Formula & Space group & Functional & Result & measured \\
\hline
WO$_3$ (tungsten(VI) oxide) & P$\bar{4}$2$_1$m & PET-OMAD-S (machine-learned potential) & volume 14 Å³ per atom & WO3 (P21/c): volume = 13.24 Å³/atom (diffraction) \\
Ge$_7$Si$_5$ & Cm & DFT-LDA & hole mass (harmonic mean over directions) 0.125 m_e & - \\